Computed values

Calculations on Ta3CN2 (space group Cm) with GGA-PBEsol yield an atomic volume of 10.8 Å^3/atom.
Calculations on NaAgSc2Te3Se (space group P4/mmm) with DFT-LDA yield a formation energy per atom of -0.96 eV per atom.
With PBE+SOC, we obtain for a (11-20) surface slab of Bi (roughly 9 angstroms thick) (remark: doubtful) a DOS near E_F (about ±0.2 eV) of 0.325 states/eV per atom.
Measurements on BaSnO3 (Pm-3m) find a shear modulus of 99.9 GPa (ceramic, 298 K, 95% dense), a Young's modulus of 244 GPa (powder, ultrasonic pulse-echo) and a Poisson's ratio of 0.22 (ceramic, 298 K, 95% dense, derived from measured E and G). Calculations on cubic BaSnO3 (space group Pm-3m) with r2SCAN+D3(BJ) yield a polycrystalline shear modulus in the Voigt-Reuss-Hill approximation of 106.6 GPa, a VRH Young's modulus of 263.9 GPa, an elastic constant C11 of 311.0 GPa, an elastic constant C12 of 96.67 GPa, an elastic constant C44 of 106.2 GPa and a polycrystalline Poisson's ratio ν (Hill average) of 0.238.